r2SCAN+rVV10 run on Mg2BN2Br [C2/c] finished: compression modulus = 75 GPa
HSE06, as a correction to r2SCAN+rVV10 run on magnesium sulfide(110) surface [F-43m] finished: HSE06 depth of the valence band maximum below the vacuum level = 7.22 eV, EA (HSE06) = 2.65 eV
r2SCAN run on Sm3WO6(BO3) [P63] finished: compression modulus = 139 GPa
r2SCAN run on Ti6C3O2(10-1) surface [C2/m] finished: surface energy σ = 1.8 J/m2
r2SCAN run on Zr2Pt [I4/mcm] finished: ΔEf = -0.8 eV per atom
r2SCAN+rVV10 run on Mg3Ag4In [R-3m], (01-15) surface finished: surface energy σ = 1.1 J/m2
r2SCAN run on GdRh3B [Pm-3m] finished: ΔEf = -0.8 eV per atom
r2SCAN run on Zr5Sn3 [P63/mcm], (0001) surface finished: work function φ = 3.3 eV
r2SCAN, with faces that a learned potential relaxed and DFT didn't run on Mn3Ga2O8 [C2/m] finished: energy of formation of a 5 nm nanocrystal based on surface slabs optimised with an ML potential instead of DFT = -1.941 eV per atom
r2SCAN+rVV10 run on Cu2HgSiSe4 [I-42m] finished: ΔEf = -0.3 eV per atom
r2SCAN run on Ba4Cu2O7(100) surface [Cmmm] finished: surface energy σ = 0.5 J/m2
HSE06 run on monoclinic LiYO2 finished: calculated minimum direct band gap = 5.80 eV
r2SCAN run on Sc2Ni3P4(131) surface [Cmce], no spin finished: surface energy σ = 1.0 J/m2
a hybrid's calculation of manganese's light (HSE06 ΔSCF on r2SCAN+U's structure, scaled to measurement) run on α-potassium tetrabromozincate finished: photon energy of Mn(II) emission = 2.228 eV
r2SCAN+U run on HoVO3 [Pnma] finished: mean atomic volume = 11 Å³ per atom; vs expt.: volume 11.35 Å³/atom (diffraction)
r2SCAN run on TiCuIn [P63/mmc] finished: site magnetic moment (max.) = 0.73 μ_B, saturation magnetization = 0.00 T, magnitude of the spin polarization at the Fermi level = 0.00 %, E(lowest non-FM order) − E(FM) = -14 meV per magnetic atom